Simulation summary

When pyrite-type SiN2 (-1.2% uniaxial strain along [001]) is calculated with mBEEF, the mean atomic volume is 7.2 Å³ per atom. We ran rigid-ion Morse (force field) on Ba1 O9 Sr2 Ti3 (P-3m1) (+0.8% biaxial strain in the (0001) plane) and found that its mean atomic volume is 12.5 Å³ per atom. When C4H7BrINTe2 (Cc) (+1% uniaxial strain along [001]) is calculated with hybrid DFT (HSE06), the mean atomic volume is 18.6 Å³ per atom. When N4 Ru1 Ti2 Zr1 (P-6m2) (at 6 GPa) is calculated with hybrid DFT (HSE06), the mean atomic volume is 10.1 Å³ per atom. We ran r2SCAN+D3(BJ) on WSnS4 (P-6m2) and found that its mean atomic volume is 20.1 Å³ per atom. We ran PET-MAD-S 1.6 (machine-learned potential) on Cu2GeTe3 (copper germanium telluride) (Imm2) (+0.5% uniaxial strain along [001]) and found that its mean atomic volume is 26.9 Å³ per atom. When Co8 Sc1 Zr3 (R3m) is calculated with MACE-MPA-0 (machine-learned potential), the mean atomic volume is 13.8 Å³ per atom. When B2 MnPd (Pm-3m) (+1.2% biaxial strain in the (001) plane) is calculated with OFR2 (remark: not the ground state), the mean atomic volume is 14.5 Å³ per atom. Measurements on unstrained MnPd (Pm-3m) find a volume of 15.63 Å³/atom (diffraction). We ran DFT (PBEsol) on Al3 In3 N3 P2 Sb1 (Pmm2) and found that its mean atomic volume is 18.2 Å³ per atom. When Pb8 S5 Se1 Te2 (P2/m) is calculated with DFT (PBEsol), the mean atomic volume is 27.9 Å³ per atom. We ran MACE-MPA-0 (machine-learned potential) on CrV3C2N2 (P-6m2) and found that its mean atomic volume is 9.1 Å³ per atom. We ran MACE-MPA-0 (machine-learned potential) on Co1 Nb2 Ni3 (R-3m) and found that its mean atomic volume is 13.0 Å³ per atom. We ran hybrid DFT (HSE06) on Al2TiO5 (dialuminium titanium pentaoxide) (Pnnm) and found that its mean atomic volume is 11.7 Å³ per atom. When B3 Ga4 N7 (R3m) is calculated with DFT (PBEsol), the mean atomic volume is 9.0 Å³ per atom. When Ge1 O8 Sn1 Zn4 (C2/m) is calculated with DFT (r2SCAN), the mean atomic volume is 11.1 Å³ per atom. We ran DFT (PBEsol) on Sr2CuF6 (Cmce) (-1% uniaxial strain along [100]) and found that its mean atomic volume is 14.8 Å³ per atom. Experimentally, unstrained Sr2CuF6 (Cmce) has a volume of 14.88 Å³/atom (diffraction). We ran DFT (r2SCAN) on Ag5 Pt2 (I4/mmm) and found that its mean atomic volume is 16.6 Å³ per atom. When S1 Te1 Zn2 (I-42d) is calculated with r2SCAN+rVV10, the mean atomic volume is 23.4 Å³ per atom. When F6 Fr2 Ni1 (Fm-3m) (+1.5% biaxial strain in the (001) plane) is calculated with hybrid DFT (HSE06), the mean atomic volume is 21.9 Å³ per atom. We ran DFT (PBEsol) on Cu1 Li8 (C2/m) and found that its mean atomic volume is 17.6 Å³ per atom. We ran optB86b-vdW on Bi2 La1 Li2 Na1 (P-3m1) and found that its mean atomic volume is 25.7 Å³ per atom. When Au1 Ge1 Rh1 S4 (Imma) is calculated with MACE-MPA-0 (machine-learned potential), the mean atomic volume is 19.3 Å³ per atom. We ran MACE-MPA-0 (machine-learned potential) on Sn1 Ti6 Zn1 (P4/mmm) and found that its mean atomic volume is 17.1 Å³ per atom. We ran DFT (r2SCAN) on GeSi5 (P-3m1) (-1% uniaxial strain along [0001]) and found that its mean atomic volume is 20.4 Å³ per atom.